First-principles data

* Cr₅Te₄Se₄ in C2/m: DFT (r2SCAN) mean atomic volume 23.4 Å^3/atom
* C₈H₁₆Cl₂O₂Pt in C2/c: r²SCAN+rVV10 mean atomic volume 10.0 Å^3/atom
* Y4GaSbTe2 in P2/m: r²SCAN+rVV10 mean atomic volume 28.6 Å^3/atom
* CaSbAsO₆ in P3̄1c: DFT (r2SCAN) mean atomic volume 12.4 Å^3/atom
* calcium terbium copper selenide CaTbCuSe₃ in Cmcm: DFT (r2SCAN) mean atomic volume 23.4 Å^3/atom
* potassium neptunium plutonium selenide K₃NpPu₃Se₈ in R3̄m: r²SCAN+rVV10 mean atomic volume 31.8 Å^3/atom
* Al₂BaSi₂O₈ in P3̄m1: DFT (r2SCAN) mean atomic volume 14.8 Å^3/atom; vs experiment: Al2BaSi2O8 (P21/c): volume 14.35 Å³/atom (diffraction)
* gold iodide AuI₅ in C2/c: r²SCAN+rVV10 mean atomic volume 38.9 Å^3/atom
* Y2PdS in Cmcm: DFT (r2SCAN) mean atomic volume 22.0 Å^3/atom
* NiPd12Pt3 in P4/mmm: DFT (r2SCAN) mean atomic volume 14.8 Å^3/atom
* yttrium gallium telluride Y₇Ga₂Te₂ in Imm2: DFT (r2SCAN) mean atomic volume 28.0 Å^3/atom
* Y-Rh-Al compound Y₄RhAl₃ in Pmm2: DFT (r2SCAN) mean atomic volume 24.0 Å^3/atom